Calculated properties

crystal	space group	system	method	calculated band gap [eV]	experiment
GaInN2	#166	under biaxial strain of +1.6% in the (10-10) plane	DFT-HSE06	1.6	In0.5Ga0.5N (alloy, wurtzite, P63mc): band gap = 1.75 eV (film, 295 K, optical absorption)
NiSiZr4	#97	-	DFT-PBEsol	0.0	-